Calculated properties

Compound & Space group & Case & experiment & Theory & Remark & Result \\
\hline
AuIn$_3$ & C2/m, #12 & - & - & DFT (PBEsol) & - & volume per atom 23 Å³/atom \\
Pd2RuPtSi8 & Pmm2 & on the lattice of Co2RuPtSi8 & - & DFT (PBE) & - & mean distance to the closest neighbouring atom 2.377 Å; average distance from the Pd site to its 8 nearest neighbors 2.408 Å \\
B2 cobalt monoaluminide & Pm$\bar{3}$m, #221 & lattice fixed to that of CoFe & unstrained CoAl (B2, Pm-3m): Young's modulus 294 GPa & MACE-MPA-0 (machine-learned potential) & - & isotropic shear modulus μ (Hill approximation) 113.2 GPa; isotropic Young's modulus in the Voigt–Reuss–Hill (VRH) scheme 281.2 GPa; elastic tensor component C$_{11}$ 296.8 GPa; elastic tensor component C$_{12}$ 124.5 GPa; elastic tensor component C$_{44}$ 135.8 GPa; Poisson's ratio (Voigt–Reuss–Hill average) 0.242 \\
Pt & Fm-3m & - & shear modulus 63.7 GPa (fcc), Young's modulus 172 GPa (fcc), C11 347 GPa (cubic, single crystal, 298 K), C12 251 GPa (cubic, single crystal, 298 K) & DFT (PBE) & - & density of states N(E) averaged over approximately E$_F$ ± 0.2 eV 1.884 states/eV per atom; Fermi velocity averaged over the Fermi surface 4.086 10⁵ m/s; isotropic shear modulus μ (Hill approximation) 51.83 GPa; isotropic Young's modulus in the Voigt–Reuss–Hill (VRH) scheme 145.3 GPa; elastic tensor component C$_{11}$ 301.0 GPa; elastic tensor component C$_{12}$ 218.9 GPa \\
alpha-trigermanium tetranitride & - & - & - & DFT (PBEsol) & - & average electron effective mass 0.25 m_e \\
AlInN$_3$Sc & P3m1, #156 & - & - & r2SCAN meta-GGA & - & volume per atom 11 Å³/atom \\
LaLuO$_6$Y$_2$ & P3m1, #156 & +4.5% [0001] uniaxial strain & - & HSE06@PBE & - & calculated minimum direct band gap 5.968 eV \\
Bi$_2$HgSi & P3m1, #156 & at 6 GPa & - & revPBE & - & density of states N(E) averaged over approximately E$_F$ ± 0.2 eV 0.466 states/eV per atom; Fermi velocity averaged over the Fermi surface 5.210 10⁵ m/s \\
HgN$_2$Sn & R3m, #160 & - & - & DFT (PBEsol) & - & ΔH$_f$ 0.6 eV atom⁻¹ \\
SrPbHf2O6 & Amm2 & -2.4% uniaxial strain along [010] & - & DFT (PBEsol) & - & lattice constant a 4.159 Å; lattice parameter b 7.977 Å; c 8.191 Å; theoretical density 9.139 g/cm^3; mean distance to the closest neighbouring atom 2.139 Å; shortest center-to-vertex distance in the O coordination polyhedron 2.015 Å \\
Ga$_2$O$_3$ (gallium sesquioxide) & R3m, #160 & - & Ga2O3 (C2/m): highest zone-centre phonon 767 cm⁻¹ (at room temperature, by Raman scattering, on a single crystal) & DFT (PBE) & without LO-TO splitting & highest optical phonon frequency at Γ 661 cm-1 \\
AlAuB$_7$Ru$_3$ & Pm, #6 & under biaxial strain of -1% in the (001) plane & - & PET-MAD-S 1.6 (machine-learned potential) & - & volume per atom 10 Å³/atom \\
K2AgRuF6 & Fm-3m & - & - & DFT (PBEsol) & - & volume per atom 16 Å³/atom \\
BGaP$_2$ & P$\bar{4}$m2, #115 & - & - & MACE-MPA-0 (machine-learned potential) & - & lowest ω$_{opt}$(Γ) (< 0 if imaginary) 149.7 cm-1 \\
rhombohedral lanthanum aluminium oxide & - & - & volume 11.05 Å³/atom (diffraction) & PET-OMat-S (machine-learned potential) & - & volume per atom 11 Å³/atom \\
GeSSe & P3m1, #156 & - & - & r2SCAN+rVV10 & - & density of states N(E) averaged over approximately E$_F$ ± 0.2 eV 0.164 states/eV per atom \\